First-principles data

Formula	Symmetry	System	Method	Remark	Result	observed
alpha-BaZn2As2	Pnma	-	LAK	-	V/N 24.4 Å3/atom	volume = 23.19 Å³/atom (diffraction)
Nd3Ni13B2	P6/mmm	-	BEEF-vdW	-	lattice parameter a 5.066 Å; lattice constant c 11.023 Å	a = 5.005, c = 10.904 Å (hexagonal, X-ray diffraction)
Li2WO4	R-3	-	rev-vdW-DF2	-	lattice parameter a 14.415 Å; lattice constant c 9.619 Å	a = 14.376, c = 9.616 Å (powder X-ray diffraction)
potassium metasilicate	P2<sub>1</sub>/c	-	vdW-DF-cx	-	V/N 16.7 Å3/atom	volume = 16.80 Å³/atom (diffraction)
Hf<sub>3</sub>Si<sub>2</sub>	P4/mbm	-	BEEF-vdW	-	enthalpy of formation -0.78 eV atom⁻¹	-
chromium monoboride	Cmcm	-	RPBE	-	V/N 8.5 Å3/atom	volume = 8.55 Å³/atom (diffraction)
Rb3Nb2AsSe11	Cc	-	PBE0	-	calculated energy gap 2.70 eV	-
selenium tetrachloride	C2/c	-	DFT-HSE06	it relaxed far from the starting structure	calculated energy gap 4.14 eV	-
sodium bromate	P2<sub>1</sub>3	-	DFT (LDA)	-	rigidity modulus μ of the isotropic aggregate 22.9 GPa; effective isotropic Young modulus Y 58.1 GPa; isotropic transverse contraction ratio 0.266; single-crystal elastic constant C11 77.7 GPa; single-crystal elastic constant C12 23.2 GPa; single-crystal elastic constant C13 23.2 GPa	shear modulus = 16.68 GPa (cubic, single crystal, 298 K, Hill average of single-crystal constants, adiabatic, ultrasonic pulse), Poisson's ratio = 0.263 (cubic, single crystal, 300 K, Hill average of single-crystal constants, adiabatic, ultrasonic pulse), C11 = 55.8 GPa (at 298 K, by ultrasonic pulse superposition), C12 = 19.1 GPa (cubic, single crystal, 298 K)
terbium scandate	Pnma	-	PBE0	-	enthalpy of formation -3.73 eV atom⁻¹	-
Hg7InS6Cl5	P-1	on the r2SCAN+rVV10 structure	G₀W₀@PBE	-	calculated energy gap 2.56 eV	Hg7InS6Cl5 (triclinic): band gap = 2.54 eV
hauerite (MnS2)	Pa-3	-	DFT-PBE	-	bulk elastic modulus 46 GPa	bulk modulus = 76 GPa (hauerite, static compression)
Cs<sub>2</sub>Hg<sub>3</sub>S<sub>4</sub>	Ibam	-	B3LYP	-	calculated energy gap 2.99 eV	band gap = 2.81 eV (direct)
vanadyl molybdate	P4/n	-	vdW-DF-cx	-	V/N 13.3 Å3/atom	volume = 13.30 Å³/atom (diffraction)
chalcopyrite cadmium germanium arsenide	-	-	HSEsol	-	V/N 24.5 Å3/atom	-
Bi<sub>2</sub>Ge<sub>3</sub>O<sub>9</sub>	P6<sub>3</sub>/m	-	HSEsol	-	rigidity modulus μ of the isotropic aggregate 35.7 GPa; effective isotropic Young modulus Y 85.9 GPa; isotropic transverse contraction ratio 0.205; single-crystal elastic constant C11 111 GPa; single-crystal elastic constant C12 14.7 GPa; single-crystal elastic constant C13 28.2 GPa	-
Ba<sub>2</sub>ZnSi<sub>2</sub>O<sub>7</sub>	C2/c	-	DFT-PBEsol	-	ion-clamped dielectric constant 3.23	-
cadmium chloride	R-3m	-	PBEsol, harmonic, on the crystal relaxed again in that	relaxed again to a c axis 7% longer than its ground state's; without LO-TO splitting	highest optical phonon frequency at Γ 217 cm^-1	-
hcp scandium	-	-	HSE06+D3	-	rigidity modulus μ of the isotropic aggregate 45.7 GPa; effective isotropic Young modulus Y 111 GPa; isotropic transverse contraction ratio 0.213; single-crystal elastic constant C11 126 GPa; single-crystal elastic constant C12 49.7 GPa; single-crystal elastic constant C13 17.8 GPa	shear modulus = 29.7 GPa (α), Young's modulus = 75.2 GPa (298 K), Poisson's ratio = 0.27 (polycrystal, 298 K), C11 = 99.3 GPa (295 K, measured values compiled by Hearmon), C12 = 39.7 GPa (single crystal), C13 = 29.4 GPa (hcp, single crystal, 298 K)
orthorhombic perovskite lanthanum gallate	-	-	r²SCANh	-	bulk elastic modulus 186 GPa	bulk modulus = 165 GPa (second-order Birch-Murnaghan fit to published V-P data)
zirconium tetrachloride	P2/c	-	DFT-PBEsol	-	enthalpy of formation -1.87 eV atom⁻¹	formation enthalpy = -982 kJ/mol, or -2.036 eV/atom (298 K)
alpha-copper gallium oxide	-	-	vdW-DF3-opt2	without LO-TO splitting	highest optical phonon frequency at Γ 693 cm^-1	highest zone-centre phonon = 729 cm⁻¹ (rhombohedral delafossite, Raman spectroscopy)
cubic lutetia	-	-	DFT-PBE	-	calculated smallest valence-to-conduction band separation at the same k-point 3.56 eV	band gap = 5.5 eV (optical edge)
HfAu<sub>2</sub>	I4/mmm	-	DFT-PBE	-	enthalpy of formation -0.57 eV atom⁻¹	-